Simulation summary

According to r2SCAN+rVV10 and r2SCAN, GaSb (P42/mnm) has a strongest infrared line of 223 cm-1, a strongest infrared line's intensity of 136 km/mol, a total infrared intensity of 188 km/mol and a highest polar longitudinal frequency of 243 cm-1. In the lab, GaSb (zincblende, F-43m) shows a zone-centre LO phonon of 241 cm⁻¹ (4 K).
According to DFT-r2SCAN, Ba3Y2TcO9 (P-3m1, No. 164) (remark: has imaginary modes) has a most imaginary phonon frequency of -471 cm-1.
At the HSE06+SOC level, holes in alpha-Al2O3 (R-3c) shows a Seebeck coefficient at 900 K (doping 1e+18 per cm³) of 876 μV/K, a Seebeck coefficient at 900 K (doping 1e+19 per cm³) of 678 μV/K, a Seebeck coefficient at 900 K (doping 1e+20 per cm³) of 479 μV/K and a Seebeck coefficient at 900 K (doping 1e+21 per cm³) of 283 μV/K.
At the DFT-r2SCAN level, Ba2MgGa2P4 (C2/m, No. 12) (at 300 K) shows a median speed (heat carriers along the worst direction) of 1.6 km/s and a median lifetime (heat carriers along the worst direction) of 12 ps.
According to DFT-r2SCAN, ScCoC2 (P4/nmm, No. 129) (remark: without LO-TO splitting) has a top optical phonon of 1202 cm-1.
At the DFT-r2SCAN level, magnesium tellurite (Pnma, No. 62) shows a static permittivity of 14.6.
At the DFT-r2SCAN level, tolovkite (IrSbS) (at 300 K) shows a cubic forces at classical thermal displacements percent of harmonic of 11, a four phonon percent of heat carrying phonons scattering of 3 and a tunnelling percent of conductivity of 0.00.
At the HSE06+SOC level, Cd2TeSe (P3m1) shows a undoped conductivity over relaxation time (600 K) of 0.0013 ×10¹⁸ per Ω m s and a undoped conductivity over relaxation time (900 K) of 0.030 ×10¹⁸ per Ω m s.
According to DFT-r2SCAN, manganese gallium selenide (I-42m, No. 121) has a nearest neighbours (Ga–Se) of 2.43 Å and a nearest neighbours (Mn–Se) of 2.53 Å.
At the DFT-r2SCAN level, pyrochlore scandium pyrogermanate shows an energy above hull of 0.0 meV/atom, a cohesive energy of 6.02 eV/atom and a density of 5.20 g/cm³.
According to r2SCAN+rVV10, In(TeO3)Cl (P2_1/c, No. 14) (at 300 K) has a cubic forces at classical thermal displacements percent of harmonic of 15, a four phonon percent of heat carrying phonons scattering of 6 and a tunnelling percent of conductivity of 6.
At the HSE06+SOC level, mobile electrons in MgBe2As2 (P-3m1, No. 164) shows a Seebeck coefficient at 300 K (doping 1e+18 per cm³) of -398 μV/K, a Seebeck coefficient at 300 K (doping 1e+19 per cm³) of -208 μV/K and a Seebeck coefficient at 300 K (doping 1e+20 per cm³) of -65 μV/K.
At the r2SCAN+rVV10 and r2SCAN level, AgMgGaSe3 (Cm, No. 8) shows an elastic constant (C44) of 19.2 GPa, an elastic constant (C55) of 16.8 GPa, an elastic constant (C66) of 8.9 GPa, an elastic constant (C15) of -0.6 GPa, an elastic constant (C25) of -4.2 GPa and an elastic constant (C35) of 7.7 GPa.
At the r2SCAN+SOC level, CuScOSe (P4/nmm, No. 129) shows a undoped Seebeck coefficient with scattering by density of states (900 K) of 423 μV/K.
According to DFT-r2SCAN, M'-fergusonite holmium tantalate (at 300 K) has a lattice thermal conductivity (a) of 7.7 W/(m K), a lattice thermal conductivity (b) of 4.8 W/(m K) and a lattice thermal conductivity (c) of 7.7 W/(m K). Experiment gives HoTaO4 (C2/c) a thermal conductivity of 3.7 W/(m K) (corrected for a porosity of 5.5%, at 25 °C, by laser flash, on a polycrystal).
According to r2SCAN and r2SCAN+rVV10, Bi3O2S3 (I4/mmm, No. 139) (remark: has imaginary modes) has an electronic permittivity of 12.0, an ionic permittivity of 87.5, a refractive index of 3.47, a birefringence of 0.815, a reflectance below the gap of 0.305 and an electronic polarisability of 30.8 Å³ per formula unit.
According to r2SCAN+U, Ag6MnF12 (R-3, No. 148) has a mean on site force constant (Ag) of 99 N/m, a mean on site force constant (Mn) of 571 N/m and a mean on site force constant (F) of 83 N/m.
According to r2SCAN+rVV10, CsDyCdTe3 (Cmcm, No. 63) (at 300 K) has a lattice thermal conductivity within one 100 nm grain (a) of 1.3 W/(m K), a lattice thermal conductivity within one 100 nm grain (b) of 0.37 W/(m K) and a lattice thermal conductivity within one 100 nm grain (c) of 0.93 W/(m K).
According to r2SCAN+rVV10, Cu2WTe4 (P-42m, No. 111) (at 600 K) has a lattice thermal conductivity of 1.5 W/(m K), an isotopically pure lattice thermal conductivity of 1.5 W/(m K), a lattice thermal conductivity in 100 nm grains of 1.1 W/(m K), a lattice thermal diffusivity of 1.0 mm²/s, an isochoric heat capacity of 1.45 MJ/(m³ K) and a heat capacity weighted anharmonic linewidth percent of frequency of 2.8.
At the DFT-r2SCAN level, Lu2(CN2)3 (R32) shows a largest longitudinal e of 0.03 C/m², a largest longitudinal d of 1.0 pC/N, a largest shear d of 2.3 pC/N, a size of hydrostatic d of 0.0 pC/N, a largest longitudinal g of 23.0 mV m/N and a largest thickness coupling k2 of 0.0 %.
At the HSE06+SOC level, holes in Ba2ZnTeO6 (R-3m) shows a highest power factor over relaxation time (300 K) of 22 ×10¹⁰ W/(m K² s), a highest power factor over relaxation time (600 K) of 27 ×10¹⁰ W/(m K² s) and a highest power factor over relaxation time (900 K) of 28 ×10¹⁰ W/(m K² s).
At the r2SCAN+U level, Rb2KNi2F7 (I4/mmm, No. 139) shows an isochoric specific heat at 298 K of 0.583 J/(g K).
According to HSE06+SOC, LaTeF (P6_3/mmc, No. 194) has a undoped Seebeck coefficient with scattering by density of states (900 K) of -611 μV/K.
According to DFT-r2SCAN, Nb2Ru3Sn2 (R3m, No. 160) has a largest longitudinal e of 1.54 C/m², a largest longitudinal d of 8.4 pC/N, a largest shear d of 15.8 pC/N, a size of hydrostatic d of 0.3 pC/N, a largest longitudinal g of 15.3 mV m/N and a largest thickness coupling k2 of 1.3 %.